We ran DFT-PBEsol on a neutral Hg vacancy in CdHgSSe in P3m1 (36-atom cell, from the pure elements) (remark: doubtful: it includes the strain energy of another functional's geometry) and found that its energy of formation is 1.61 eV.
When a (11-20) slab of wurtzite MgTe (film 11.5 angstroms in thickness) is calculated with DFT-PBE, the E_surf is 0.29 J/m^2.
When ZnCd2SeTe2 in P3m1, No. 156 is calculated with DFT-PBEsol, the formation energy per atom is -0.42 eV per atom.
When a (11-20) slab of Y2OTe2 in P-6m2, No. 187 (film 4.0 angstroms in thickness) is calculated with DFT-r2SCAN (remark: doubtful: it includes the strain energy of another functional's geometry), the E_surf is 0.58 J/m^2.
Experimentally, MoTe2 (P21/m) has a formation enthalpy of -84 kJ/mol (powder, 298.15 K, quoted from O'Hare and Hope). We ran r2SCAN+rVV10 on hexagonal MoTe2 and found that its formation energy per atom is -0.30 eV per atom.
When GaAl3O6 (alloy, R-3c) is measured, the band gap is 7.88 eV (film, XPS energy-loss onset). We ran PBE0@PBE on a neutral missing oxygen atom (v_O) (site 1 of 2) in GaAl3O6 in R3, No. 146 (periodic cell with 40 atoms) and found that its calculated widest gap in the density of states around E_F is 5.393 eV and its calculated electronic gap between occupied and empty levels is 5.393 eV.
When CrGeTe2 in Pnnm, No. 58 is calculated with vdW-DF-cx, the net spin moment is 1.00 μB/atom.
We ran PBE+D3(BJ) on a free-standing 2D crystal of Sn2VSSe5 in Cm, No. 8 (2 layers thick) and found that its energy of cleavage is 0.41 J/m^2.
In the lab, ZrO2 (P21/c) shows a formation enthalpy of -1097.5 kJ/mol (α, 298 K). When monoclinic ZrO2 in P21/c is calculated with DFT-PBEsol, the formation energy per atom is -3.57 eV per atom.
When manganese on the titanium site (Mn_Ti) (next to 2 C and 4 N) in Ti5CN4 in I4/m, No. 87 (20% Mn doping) is calculated with SCAN, the near-Fermi-level density of states (DOS, window half-width ≈ 0.4 eV) is 0.375 states/eV per atom, the spin polarization around the Fermi energy is 6.29 %, the M_tot per cell is 3.703 μB and the largest single-site spin moment (m_max) is 3.638 μB.
We ran DFT-PBEsol on Al4PAs2Sb in P-42m and found that its formation energy per atom is -0.37 eV per atom.
We ran DFT (LDA) on a (001) slab of CuSr2O4 in I4/mmm, No. 139 (film 6.0 angstroms in thickness) (remark: doubtful) and found that its near-Fermi-level density of states (DOS, window half-width ≈ 0.2 eV) is 0.415 states/eV per atom.
As measured, BiSbSe2Te (alloy, R-3m) has a band gap of 0.16 eV (300 K, onset of infrared transmittance). When BiSbSe2Te in R3m is calculated with optB86b-vdW, the calculated lowest direct band-gap energy E_dir is 0.337 eV.
In the lab, LiTaO3 (R3c) shows a = 5.154, c = 13.783 Å (single crystal) and a density of 7.454 g/cm³ (R3c). When ferroelectric LiTaO3 in R3c is calculated with DFT-PBE, the unit-cell parameter a is 5.192 Å, the lattice parameter c is 13.92 Å, the density is 7.232 g/cc, the mean NN distance is 1.952 Å and the mean separation ⟨d⟩ between tantalum and its 6 closest neighbors is 2.007 Å.
When CuIr2 in I4/mcm, No. 140 is calculated with DFT-PBEsol, the unit-cell parameter a is 6.117 Å, the lattice parameter c is 4.316 Å, the density is 18.43 g/cc, the mean NN distance is 2.394 Å and the minimum atomic pair distance r_min is 2.158 Å.
We ran DFT-HSE06 on a (10-10) slab of R8 Si (slab thickness 8.9 Å, H-passivated) and found that its VBM depth below vacuum is 5.05 eV.
When a neutral missing germanium atom (v_Ge) (site 7 of 7) in Ge7Si3 in R3m, No. 160 (periodic cell with 30 atoms) is calculated with DFT (LDA), the calculated electronic gap between occupied and empty levels is 0.000 eV.
When the (001) surface of TiGe2O6 in C2 (11.6 Å film) is calculated with DFT-PBEsol, the E_surf is 0.72 J/m^2.
We ran DFT-PBEsol on a neutral missing titanium atom (v_Ti) (site 1 of 3) in Ti5ZrN6 in P-3m1, No. 164 (relative to the pure elements, supercell of 48 atoms) and found that its energy of formation is 4.14 eV.
We ran PET-OMat-S (machine-learned potential) on Al3CuAg in P3m1, No. 156 and found that its volume is 16.6 Å³/atom.
We ran DFT-PBEsol on a (100) slab of In (about 8 Å thick, with aluminum in place of the outermost indium) and found that its mean NN distance is 2.871 Å, its z_max − z_min of the atomic positions is 5.646 Å and its distance from a substituent to the closest unsubstituted atom of the slab is 2.823 Å.
When a free-standing 2D crystal of PtSnSe4 in C2/m, No. 12 (2 layers thick) is calculated with vdW-DF, the energy of cleavage is 0.24 J/m^2.
When a (001) slab of SnGeO4 in P-421m, No. 113 (film 12.2 angstroms in thickness) is calculated with rigid-ion Morse (force field), the E_surf is 2.82 J/m^2.
We ran DFT-PBE on Zr substituting for Cr in CrH2 in Fm-3m (1 in 8) (remark: not the ground state) and found that its substitution energy is -1.61 eV.